Formula, Symmetry, System, Functional, Result, experimental value
tetragonal LiCuO (lithium copper oxide), "I4/mmm, #139", -, r²SCAN+U, ΔEf -1.37 eV per atom, "formation enthalpy = -391.1 kJ/mol (powder, 298 K, HCl solution calorimetry at room temperature)"
Ba2Pt3Ge5, Ibam, (010) surface, r2SCAN, specific surface energy 0.75 J/m2, -
orthorhombic La4O4Se3, "Amm2, #38", -, r2SCAN, average volume per atom 21.2 Å³/atom, volume = 21.19 Å³/atom (diffraction)
rhombohedral CdInSbTe, "R3m, #160", -, HSE06, largest eigenvalue of the κl tensor at 300 K (HSE06 + BTE) 6.72 W/(m·K), -
orthorhombic TiTe (titanium telluride), "Pnma, #62", -, r2SCAN, bulk elastic modulus 51 GPa, -
tetragonal Ca4Cd3Pb intermetallic, "I4/mmm, #139", -, r2SCAN, average volume per atom 28.2 Å³/atom, -
tetragonal Ta4NiGa intermetallic, "P4/mcc, #124", -, "Ziman's formula (on r²SCAN's electron-phonon coupling, with PBEsol's spin-orbit correction)", "d ln ρe-ph/dT at T = 300 K (r2SCAN, SOC-corrected where applicable) 0.357 % per K", -
cubic Sr3CdO4 (strontium cadmium oxide), "Pm-3m, #221", -, HSE06, ΔEf -2.30 eV per atom, -